Calculated properties

DFT-r2SCAN gives Sc2RhGa in Fm-3m, No. 225 a formation energy per atom of -0.8 eV atom⁻¹.

DFT-r2SCAN predicts that interstitial hydrogen (H_i) in Mg3Pd13Sb2 in I4/mmm, No. 139 has a H binding energy (one added atom) of 0.17 eV, an effective volume of one added hydrogen atom of 2.6 Å3 and a change in total magnetic moment of the cell on adding one H atom of 0.00 μ_B.

DFT-r2SCAN gives LaRu2Ge2 in I4/mmm, No. 139 a formation energy per atom of -0.7 eV atom⁻¹.

DFT-r2SCAN predicts that zirconium silicon selenide (ZrSiSe) in P4/nmm, No. 129 has a mass density of 5.84 g/cm3, an energy relative to competing phases of -87 meV per atom, a cohesive energy per atom of 5.50 eV atom⁻¹ and a density of states at the Fermi level of 0.08 per eV per atom. In experiments on it, the density is 5.98 g/cm³ (tetragonal, X-ray density).

DFT-r2SCAN predicts that a rock-salt vanadium monohydride(1 1 1) slab has a surface energy γ of 1.9 J/m².

DFT-HSE06 predicts that Pb3Br2F4 in I4/mmm, No. 139 has a calculated E_gap of 4.0 eV.

the study of doping limits (r²SCAN, against HSE06's band edges) gives CsYSe2 in P6_3/mmc, No. 194 a VBM-referenced Fermi energy at the hole-doping limit of -0.37 eV and an E_CBM − E_pin for n-type doping of -0.78 eV.

DFT-r2SCAN predicts that NbCoP in Pnma, No. 62 has a formation energy per atom of -0.9 eV atom⁻¹.

G0W0@r²SCAN predicts that rhombohedral LAO in R-3c, No. 167 has a minimum direct gap from r²SCAN-based G₀W₀ of 6.05 eV and a r2SCAN-based G0W0 direct–fundamental gap difference of 0.09 eV. When it is measured, the band gap is 5.6 eV (perovskite).

DFT-r2SCAN gives Y2NiIr in Fm-3m a net magnetization of 0.0 μ_B/atom.

VASP (RPBE) gives Pd3Pt/Ir(111) at 25 °C and 1000 Pa a minimum site-exchange energy with the second layer of 0.57 eV, an activation energy of the reaction between O and H atoms of 1.05 eV, an activation energy for OH + H of 0.77 eV and a base-10 logarithm of the cleaning time in seconds of 3.47.

DFT-PBE gives BaTc4Si2 in Cmmm a V/N of 19 Å³ per atom.

r²SCAN+rVV10 gives the (112) surface of ThIrSn3 in I4mm a surface energy γ of 0.8 J/m².

r²SCAN+rVV10 predicts that ordered CsI0.5Br0.5 in Fm-3m, No. 225 has a formation energy per atom of -1.9 eV atom⁻¹.

DFT-r2SCAN gives MoRe7Al8Si8H in Pm, No. 6 (no spin) a V/N of 13 Å³ per atom.

DFT-r2SCAN predicts that PdGa in Pnma, No. 62 has a mass density of 9.24 g/cm3, a cohesive energy per atom of 4.03 eV atom⁻¹ and a density of states at the Fermi level of 0.421 per eV per atom.

r²SCAN+rVV10 gives the (001) surface of Th2PtSnGe2 in Imm2 a surface energy γ of 1.1 J/m².

r²SCAN+rVV10 gives Ce(NH2)N in P2_1/m, No. 11 a V/N of 10 Å³ per atom.

DFT-r2SCAN predicts that the (10-11) surface of Ba2ScRh3 in R-3m has a surface energy γ of 0.5 J/m².

HSE (33% exact exchange) defect energies in mass action gives GaSb with 10^18.82 cadmium dopant atoms per cubic centimetre, synthesized at 550 °C with the anion share set to 0.45 (remark: an upper limit) a log10 of the compensating charge density in cm⁻³ of 12.

Our DFT code (PBEsol) predicts that Si: silicon with 3 B added and 4 Si removed, in charge state −1, structure 1814de has a total energy change from the initial state of -0.09 eV.

Our DFT code (r²SCAN) gives GaP with 10^16.8 zinc dopant atoms per cubic centimetre, synthesized at 620 °C with the anion share set to 0.8 (remark: an upper limit) a log10 of the compensating charge density in cm⁻³ of 12.

r²SCAN+rVV10 predicts that the (331) surface of LuAuBi in F-43m has a surface energy γ of 0.7 J/m².

r²SCAN, from the elastic constants gives rutile magnesium fluoride in P4_2/mnm, No. 136 a longitudinal sound velocity v_l (polycrystalline average) of 7.49 km s⁻¹, a polycrystalline transverse sound velocity of 4.16 km s⁻¹ and a Debye characteristic temperature from elastic data of 614 K. Experimentally, it has a longitudinal speed of sound of 7.4 km/s (rutile, polycrystal), a transverse speed of sound of 4.164 km/s (rutile, polycrystal, 298 K, ultrasonic pulse) and a Debye temperature of 602 K (rutile type, derived from elastic constants).

vdW-DF3-opt2 gives an AgBiCl6(1 1 -2) slab in C2, No. 5 a surface energy γ of 0.1 J/m².

DFT-PBE predicts that CsPt in Cmcm, No. 63 has a mass density of 7.17 g/cm3, a cohesive energy per atom of 3.19 eV atom⁻¹ and a density of states at the Fermi level of 0.65 per eV per atom.

DFT-r2SCAN gives a MgNiSi(0 1 1) slab in Pnma, No. 62 (no spin) a vacuum work function of 3.6 eV.

DFT-r2SCAN gives RhAuZn2 in Pmmm a net magnetization of 0.0 μ_B/atom.

DFT-r2SCAN predicts that scandium oxyfluoride (ScOF) in Fddd, No. 70 has a V/N of 12 Å³ per atom. Experimentally, ScOF (P21/c) has a volume of 11.46 Å³/atom (diffraction).

G0W0@r²SCAN gives α-sodium aluminate a r2SCAN-based G0W0 direct–fundamental gap difference of 0.00 eV.

DFT-r2SCAN predicts that the (0 0 1) face of zirconium silicon telluride (ZrSiTe) in I4/mmm, No. 139 has a surface energy γ of 0.1 J/m².

DFT-r2SCAN predicts that Sr4Ca2Se3Cl6 in P31m, No. 157 has a stabilisation energy of the self-trapped hole relative to the delocalised hole of 0.43 eV, a self-trapped hole level depth of 1.51 eV and a hole hopping activation energy E_a of 0.15 eV.